DFT results

BaMgF₄ (space group #63) | r2SCAN | mean atomic volume 14 Å^3/atom [observed: BaMgF4 (Cmc21): volume = 14.47 Å³/atom (150 K, diffraction)]